Simulation summary

At the DFT (r2SCAN) level, the Rb(Ba) defect in BaIn4Zn (No. 11) (1 in every 4 substituted) shows a density of electronic states g(E) within roughly 0.4 eV on either side of the Fermi level of 0.379 states/eV per atom.
At the HSEsol level, Mn3Si (Fm-3m) shows a density of electronic states g(E) within roughly 0.4 eV on either side of the Fermi level of 0.316 states/eV per atom, a spin polarisation of the electronic states near the Fermi level of -90.94 % and a max. atomic spin moment ms of 1.161 μ_B. In experiments on it, the ordered moment is 0.19 μB (single crystal, for Mn, single-crystal neutron diffraction).
According to DFT-PBEsol, a neutral Co-on-Ga antisite (12-fold site) in Co5Ga6 (C2/m) (33-atom cell) has a density of electronic states g(E) within roughly 0.4 eV on either side of the Fermi level of 0.642 states/eV per atom, a spin polarisation of the electronic states near the Fermi level of -14.15 %, a total spin magnetic moment of the cell of 2.749 μ_B and a max. atomic spin moment ms of 1.568 μ_B.
According to DFT (r2SCAN), the Cu(Pt) defect in Pt2Sn3 (No. 194) (25% Cu substitution) has a density of electronic states g(E) within roughly 0.4 eV on either side of the Fermi level of 0.314 states/eV per atom.
At the DFT-PBEsol level, the Si(Al) defect in Al4CoNi2Pt (No. 139) (1 in every 16 substituted) shows a density of electronic states g(E) within roughly 0.4 eV on either side of the Fermi level of 0.514 states/eV per atom, a spin polarisation of the electronic states near the Fermi level of -10.85 %, a total spin magnetic moment of the cell of 2.776 μ_B and a max. atomic spin moment ms of 0.581 μ_B.
According to DFT-PBEsol, BaPtSn3 (No. 42) has a density of electronic states g(E) within roughly 0.4 eV on either side of the Fermi level of 0.362 states/eV per atom.
According to HSEsol, a neutral As-on-Pd antisite (14-fold site) in Pd3As (P1) (32-atom cell) has a density of electronic states g(E) within roughly 0.4 eV on either side of the Fermi level of 0.301 states/eV per atom.
According to DFT (r2SCAN), the neutral As(Sb) defect in AsSbSc2 (No. 194) (periodic cell with 32 atoms) (remark: doubtful) has a density of electronic states g(E) within roughly 0.4 eV on either side of the Fermi level of 0.191 states/eV per atom.
According to N12, AgCu3Ni8Sn4 (No. 123) has a density of electronic states g(E) within roughly 0.4 eV on either side of the Fermi level of 0.534 states/eV per atom.
According to MS0, the neutral V(N) defect in IrNZr3 (No. 63) (periodic cell with 30 atoms) has a density of electronic states g(E) within roughly 0.4 eV on either side of the Fermi level of 0.640 states/eV per atom.
According to DFT (r2SCAN), the Pt(Rh) defect in Co2Ni9Rh (No. 123) (1 in every 4 substituted) has a density of electronic states g(E) within roughly 0.4 eV on either side of the Fermi level of 1.076 states/eV per atom, a spin polarisation of the electronic states near the Fermi level of -71.00 %, a total spin magnetic moment of the cell of 46.66 μ_B and a max. atomic spin moment ms of 2.061 μ_B.
At the hybrid DFT (HSE06) level, Pt4Yb3 (No. 148) (remark: doubtful: the average over energy may be far from the value at the Fermi level itself, and can even change the other way) shows a density of electronic states g(E) within roughly 0.4 eV on either side of the Fermi level of 1.426 states/eV per atom.